Calculated properties

NbSiAs [P4/nmm] (at a pressure of 6 GPa) was studied in DFT-PBEsol, where its volume equals 15.3 Å³/atom. Measurements on NbSiAs (P4/nmm) at ambient pressure find a volume of 16.04 Å³/atom (diffraction).
gold(I) sulfide [Pn-3m] (at a pressure of 2 GPa) was studied in PET-MAD-S 1.6 (machine-learned potential), where its volume equals 24.1 Å³/atom. In experiments on Au2S (Pn-3m) at ambient pressure, the volume is 21.09 Å³/atom (diffraction).
rock-salt barium sulfide (+1.5% biaxial strain parallel to (111)) was studied in DFT-r2SCAN, where its volume equals 33.6 Å³/atom. Experimentally, unstrained BaS (Fm-3m) has a volume of 32.58 Å³/atom (diffraction).
rock-salt scandium monosulfide [Fm-3m] (at a pressure of 7.5 GPa) was studied in DFT-PBEsol, where its volume equals 16.0 Å³/atom. Measurements on ScS (Fm-3m) at ambient pressure find a volume of 17.23 Å³/atom (diffraction).
InScN2 [P4/mmm] (-1% biaxial strain parallel to (001)) was studied in PET-OMat-S (machine-learned potential), where its volume equals 12.2 Å³/atom.
ScInGaN3 [P3m1] was studied in SevenNet-0 (machine-learned potential), where its volume equals 11.5 Å³/atom.
antifluorite potassium telluride (at a pressure of 1.5 GPa) was studied in revTPSS, where its volume equals 42.5 Å³/atom. As measured, K2Te (Fm-3m) at ambient pressure has a volume of 46.50 Å³/atom (diffraction).
Within Stillinger-Weber (force field), Zn2HgS3 [I-4m2] is found to have a volume of 21.5 Å³/atom.